Computed values

sodium niobate (space group Pnma, No. 62) | LDA | computed smallest valence-to-conduction band gap at the same k-point: 2.196 eV; vs measured: NaNbO3 (Pbcm): smallest direct gap 4.45 eV (295 K, spectroscopic ellipsometry)
Pb5Mg3S7Se (space group R3m, No. 160) | PBE0 | computed smallest valence-to-conduction band gap at the same k-point: 1.775 eV
aluminum vanadate (space group P-42_1m, No. 113), at 16 GPa | PBE | computed smallest valence-to-conduction band gap at the same k-point: 1.075 eV
ordered Ge2.5Sn0.5N4 (space group Pm, No. 6), (100) plane strained biaxially by +1%, remaining dimensions unchanged | r2SCAN | computed smallest valence-to-conduction band gap at the same k-point: 1.876 eV
RbKPtI6 (space group F-43m), +1.5% uniaxial strain along [111] | PBE | computed smallest valence-to-conduction band gap at the same k-point: 0.302 eV
AlGaInSb3 (space group Imm2, No. 44), +1% strain along [001], no Poisson relaxation | PBE+D3 (remark: doubtful: the gap is so narrow that the bands may be crossed or inverted) | computed smallest valence-to-conduction band gap at the same k-point: 0.026 eV
SnTiS4 (space group I-4m2, No. 119) | PBE | computed smallest valence-to-conduction band gap at the same k-point: 0.501 eV
ordered W0.25Mo0.75Te2 (space group Pmm2, No. 25), (010) biaxial strain, ε = -1.6% | TASK | computed smallest valence-to-conduction band gap at the same k-point: 0.996 eV
B2AsSb (space group R3m, No. 160) | HSE06@PBE | computed smallest valence-to-conduction band gap at the same k-point: 2.011 eV
ordered W0.5Mo0.5SSe (space group Cm, No. 8), -0.8% uniaxial deformation along [010] | HSE06@PBE | computed smallest valence-to-conduction band gap at the same k-point: 1.792 eV; vs measured: W0.5Mo0.5SSe (alloy, P63/mmc): optical gap 1.74 eV (nanostructure, UV-Vis absorbance)
AgKO (space group I4/mmm, No. 139), +3% shear, axes [110] and [001] | PBEsol | computed smallest valence-to-conduction band gap at the same k-point: 1.678 eV
alpha-InI3O9 | PBE | computed smallest valence-to-conduction band gap at the same k-point: 3.018 eV
β-silicon nitride, +2.25% shear, axes [11-20] and [1-100] | HSE06@PBE | computed smallest valence-to-conduction band gap at the same k-point: 5.956 eV; vs measured: unstrained Si3N4 (γ, spinel, Fd-3m): band gap 5.05 eV (direct)
patronite vanadium tetrasulfide (space group C2/c, No. 15) | LDA | computed smallest valence-to-conduction band gap at the same k-point: 0.620 eV; vs measured: band gap 1.0 eV (approximate)
NbTaLi16P8O (space group R3, No. 146), (0001) biaxial strain, ε = +1% | HSE06@PBE | computed smallest valence-to-conduction band gap at the same k-point: 2.594 eV
TiO2-II (space group Pbcn) | HSE06 | computed smallest valence-to-conduction band gap at the same k-point: 4.083 eV; vs measured: TiO2 (anatase, I41/amd): smallest direct gap 3.5 eV
moissanite-6H (silicon carbide), P63mc (form 2) before relaxation | PBEsol | computed smallest valence-to-conduction band gap at the same k-point: 3.015 eV; vs measured: SiC (cubic, F-43m): smallest direct gap 6.0 eV (300 K)
ordered In0.25Ga0.75Se0.5S0.5 (space group P3m1, No. 156), (10-10) biaxial strain, ε = +1.2% | HSE06@PBE | computed smallest valence-to-conduction band gap at the same k-point: 1.460 eV
SiO2 (space group C2/c), +1.6% uniaxial strain along [001], other dimensions held | HSE06@PBE | computed smallest valence-to-conduction band gap at the same k-point: 7.450 eV; vs measured: unstrained SiO2 (P42/mnm): optical gap 8.75 eV (single crystal, 290 K, optical absorption threshold)
SrAl2ZrO6 (space group P4/mmm), at 9 GPa | HSE06@PBE | computed smallest valence-to-conduction band gap at the same k-point: 4.374 eV
cubic lead titanate (space group Pm-3m, No. 221), Pm-3m starting model | PBE0 | computed smallest valence-to-conduction band gap at the same k-point: 3.443 eV
ZnPb2S2Se (space group P3m1, No. 156) | LAK | computed smallest valence-to-conduction band gap at the same k-point: 1.449 eV
TiSiC2 (space group P6_3mc, No. 186), lattice fixed to that of HfSiC2 | HSEsol | computed smallest valence-to-conduction band gap at the same k-point: 1.753 eV
SnCdI4, 2D slab, lattice fixed to that of PbSnI4 | HSE06 | computed smallest valence-to-conduction band gap at the same k-point: 2.985 eV